Simulation summary

We ran r2SCAN+rVV10 on 2H-vanadium ditelluride and found that its largest spin moment on one atom is 1.266 μB. When monoclinic NiAlF6 (No. 12) (cell parameters taken from PtAlF6) is calculated with r2SCAN+rVV10, the largest spin moment on one atom is 0.970 μB. When monoclinic Zn5NiO6 (No. 12) is calculated with AM05, the largest spin moment on one atom is 1.492 μB. We ran HISS on hexagonal MoVSe4 (No. 187) and found that its largest spin moment on one atom is 1.276 μB. When RuNiPt2 (Fm-3m) (on the lattice of RuNiAl2) is calculated with GGA-PBEsol, the largest spin moment on one atom is 0.950 μB. When VInF3 (Pm-3m) is calculated with mTASK, the largest spin moment on one atom is 2.807 μB. When monoclinic MnGaP2O8 (No. 5) (cell parameters taken from AlGaP2O8) is calculated with BEEF-vdW, the largest spin moment on one atom is 3.649 μB. We ran HISS on cubic Nd3SrN (No. 221) and found that its largest spin moment on one atom is 3.141 μB. We ran BEEF-vdW on rhombohedral LiFeO3 (No. 148) and found that its largest spin moment on one atom is 2.222 μB. We ran r2SCAN0 on RbFeS2 (C2/c) (on the lattice of RbFeSe2) and found that its largest spin moment on one atom is 3.865 μB. We ran HSEsol on Ba6CoNi2Ge3 (Cm) (remark: doubtful) and found that its largest spin moment on one atom is 1.976 μB and its energy of mixing from Ba2NiGe and Ba2CoGe in the R3m structure is 5.496 meV/atom. When monoclinic Ca5VO6 (No. 12) (+1% [010] uniaxial strain) is calculated with HSE (remark: not the ground state), the largest spin moment on one atom is 2.464 μB, the energy relative to the unstrained cell is 0.803 meV/atom and the uniaxial stress, positive in tension is 1.964 GPa. When hexagonal gadolinium oxysulfide is calculated with WC, the largest spin moment on one atom is 6.883 μB. In the lab, Gd2O2S (P-3m1) shows an ordered moment of 6.78 μB (powder, for Gd, 1.8 K, magnetisation plateau above 12 T). When LaMnSbO6 (P312) (-3% biaxial strain in the (10-10) plane, other dimensions held) is calculated with DFT-LDA, the largest spin moment on one atom is 2.822 μB. We ran r2SCAN+rVV10+SOC on trigonal RuOF (No. 156) and found that its largest spin moment on one atom is 0.706 μB and its largest orbital moment on one atom, in size is 0.006 μB. When triclinic Ba2LaRuO6 (No. 2) ((100) in-plane biaxial strain of -0.5%) is calculated with HSE (remark: not the ground state), the largest spin moment on one atom is 1.883 μB, the energy relative to the unstrained cell is 0.421 meV/atom and the mean in-plane stress, positive in tension is -0.849 GPa. In the lab, unstrained Ba2LaRuO6 (P-1) shows an ordered moment of 1.96 μB (powder, for Ru, neutron diffraction).